Computed values

## Nb2CN in P6_3/mmc
DFT-r2SCAN results
volume: 11.2 Å³ per atom

## YbHCl in P4/nmm
DFT-r2SCAN results
volume: 16.2 Å³ per atom

## In6Ga2As4SbP3 in Fmm2
MACE-MPA-0 (machine-learned potential) results
volume: 27.7 Å³ per atom

## Hf4B3C in Pm-3m
DFT-PBEsol results
volume: 13.3 Å³ per atom

## Pd6LaSb in P4/mmm
DFT-PBEsol results
volume: 16.9 Å³ per atom

## SrTeO4 in P2/c
DFT-HSE06 results
volume: 14.6 Å³ per atom
lab value: SrTeO4 (Pbcn): volume 15.40 Å³/atom (295 K, diffraction)

## Ti2HfGeO8 in Cmmm
DFT-PBEsol results
volume: 10.6 Å³ per atom

## Be4SbAsN6 in Cm
PBEsol+D3(BJ) results
volume: 9.0 Å³ per atom

## Sn3Si3N8 in Pm
DFT-HSE06 results
volume: 13.2 Å³ per atom

## In2SrBaP2 in Imma
DFT-HSE06 results
volume: 31.3 Å³ per atom

## Al12RuFe3 in Amm2
DFT-PBEsol results
volume: 15.7 Å³ per atom

## In2ZnAg4 in C2/m
r2SCAN+D3(BJ)-ATM results
volume: 19.0 Å³ per atom